As measured, InSeBr (CdCl2 type, R-3m) has a density of 5.11 g/cm³ (experimental density, not X-ray). At the HSE06+D3 level, InSeBr (#14) shows a calculated least direct gap of 2.69 eV, a calculated band gap with spin-orbit coupling of 2.64 eV, a density of 5.56 g/cm³ and an energy above competing phases of -23 meV/atom.
At the HSE06 level, Ir2AlSb3Te2 (Pc) shows a calculated least direct gap of 0.77 eV.
According to HSE06, Sr2CaPbSe4 (#123) has a calculated least direct gap of 1.70 eV.
According to HSE06, GdAlNb2O6 (#5) has a calculated least direct gap of 2.44 eV and a calculated band gap with spin-orbit coupling of 2.32 eV.
According to HSE06, Be7C2N2 (P-4m2) has a calculated least direct gap of 2.78 eV, a density of 2.58 g/cm³ and an energy above competing phases of 90 meV/atom.
According to HSE06, CaGa2O4 (#11) has a calculated least direct gap of 5.21 eV and a calculated band gap with spin-orbit coupling of 5.08 eV.
According to HSE06, HfTa2ON4 (#63) has a calculated least direct gap of 3.23 eV and a calculated band gap with spin-orbit coupling of 2.73 eV.
According to PBEsol, Y6BeI12 (#148) has a calculated least direct gap of 0.42 eV.
At the r2SCAN+U level, R-phase BiFeO3 shows a calculated least direct gap of 2.70 eV and a calculated band gap with spin-orbit coupling of 2.50 eV.
When TeO2 (P41212) is measured, the smallest direct gap is 3.79 eV (alpha-TeO2 (paratellurite), powder, diffuse reflectance spectroscopy). According to HSE06, alpha-TeO2 has a calculated least direct gap of 4.22 eV.
According to HSE06+D3, SmInS3 (#62) (remark: 4f levels left out) has a calculated least direct gap of 2.76 eV.
According to HSE06, KAl3SnP4 (R3m) has a calculated least direct gap of 2.14 eV.
At the r²SCAN level, LiAlSi3C4 (#31) shows a calculated least direct gap of 2.98 eV.
In the lab, Sb2O3 (Pccn) shows a band gap of 3.32 eV (powder, UV-Vis diffuse reflectance). According to HSE06, gamma-Sb2O3 has a calculated least direct gap of 3.72 eV.
At the r2SCAN+U level, BaMn2V2O8 (#148) shows a calculated least direct gap of 2.51 eV.
At the HSE06 level, PtGeO4 (#10) shows a calculated least direct gap of 1.41 eV.
According to HSE06, Sm3O3(PO4) (#12) (remark: 4f levels left out) has a calculated least direct gap of 5.80 eV.
At the HSE06 level, Mg2ZnSb6 (#98) shows a calculated least direct gap of 0.22 eV.
According to HSE06, Na5(CN2)2(N3) (#139) has a calculated least direct gap of 4.03 eV.
According to HSE06, SrMnSbO6 (P312) has a calculated least direct gap of 0.97 eV.
At the HSE06 level, LiZnInN2 (#115) shows a calculated least direct gap of 1.00 eV, a calculated band gap with spin-orbit coupling of 1.00 eV, a density of 5.99 g/cm³ and an energy above competing phases of 84 meV/atom.
Experimentally, HfO2 (phase not stated) has a smallest direct gap of 5.9 eV and a density of 10.108 g/cm³ (X-ray diffraction). According to HSEsol, rutile HfO2 has a calculated least direct gap of 5.61 eV, a density of 9.44 g/cm³ and an energy above competing phases of 56 meV/atom.
According to r2SCANh, GeOS (#24) has a calculated least direct gap of 4.20 eV, a density of 3.34 g/cm³ and an energy above competing phases of 100 meV/atom.
In experiments on GaTe (P63/mmc), the smallest direct gap is 1.45 eV (film, optical transmission). According to HSE06, GaTe (#164) has a calculated least direct gap of 1.13 eV.